AM05 run on Ga3In2P3S3 (Pmm2, orthorhombic) (remark: doubtful: it includes the strain energy of another functional's geometry) finished: ΔH_f = -0.44 eV per atom
mBEEF run on BaBSe3 (P1) (remark: doubtful: it includes the strain energy of another functional's geometry) finished: ΔH_f = -1.01 eV per atom
BEEF-vdW run on AuSrSb (P-6m2, hexagonal) finished: ΔH_f = -0.86 eV per atom
r2SCAN+SOC run on orthorhombic PtGe finished: ΔH_f = -0.43 eV per atom; vs measured: formation enthalpy = -0.47 eV per atom (by direct synthesis calorimetry)
DFT-r2SCAN run on Na2RbH3 (Immm, orthorhombic) finished: ΔH_f = -0.26 eV per atom
PET-OMat-S (machine-learned potential) run on Mn8B3C (P422, tetragonal) finished: ΔH_f = -0.29 eV per atom
DFT-r2SCAN run on InNiPtHf (F-43m, cubic) finished: ΔH_f = -0.67 eV per atom
MACE-MPA-0 (machine-learned potential) run on TaAlBa2O6 (P4/mmm, tetragonal) finished: ΔH_f = -3.07 eV per atom
MS-PBEl run on GaAlK2Se4 (I-4, tetragonal) finished: ΔH_f = -1.05 eV per atom
DFT-r2SCAN run on Pb2BaS3 (Immm, orthorhombic) finished: ΔH_f = -1.27 eV per atom
vdW-DF3-opt2 run on CuBaSi (P6_3/mmc, hexagonal) finished: ΔH_f = -0.30 eV per atom
DFT-PBEsol run on Ag2Na2Cl3Br (P4/mmm, tetragonal) finished: ΔH_f = -1.09 eV per atom
SCAN+rVV10 run on AgPS (Pnma, orthorhombic) (remark: doubtful: it includes the strain energy of another functional's geometry) finished: ΔH_f = -0.18 eV per atom
RPA@r2SCAN run on InPt5 (P-62m, hexagonal) finished: ΔH_f = -0.23 eV per atom
BLYP run on TiCr5 (C2/m) finished: ΔH_f = 0.01 eV per atom
rSCAN run on CdGa3 (P4/mmm) (remark: doubtful: it includes the strain energy of another functional's geometry) finished: ΔH_f = 0.12 eV per atom
DFT-PBEsol run on CoBa3N2O (P4/mmm, tetragonal) finished: ΔH_f = -1.08 eV per atom
DFT-PBEsol run on CuPtBa2 (R3m, rhombohedral) finished: ΔH_f = -0.41 eV per atom
RPA@PBEsol run on WFeB4 (Immm, orthorhombic) (remark: doubtful: it includes the strain energy of another functional's geometry) finished: ΔH_f = -0.05 eV per atom
DFT-PBEsol run on GaZnMg (F-43m, cubic) finished: ΔH_f = -0.05 eV per atom
DFT-PBEsol run on KLi4NBr2 (R-3m) finished: ΔH_f = -1.04 eV per atom
DFT-HSE06 run on In6SbAs5 (Cm, monoclinic) finished: ΔH_f = -0.19 eV per atom
MS2 run on CdSr2Si (Amm2, orthorhombic) finished: ΔH_f = -0.28 eV per atom
DFT-r2SCAN run on Sn2MgS3 (P-3m1, trigonal) finished: ΔH_f = -0.76 eV per atom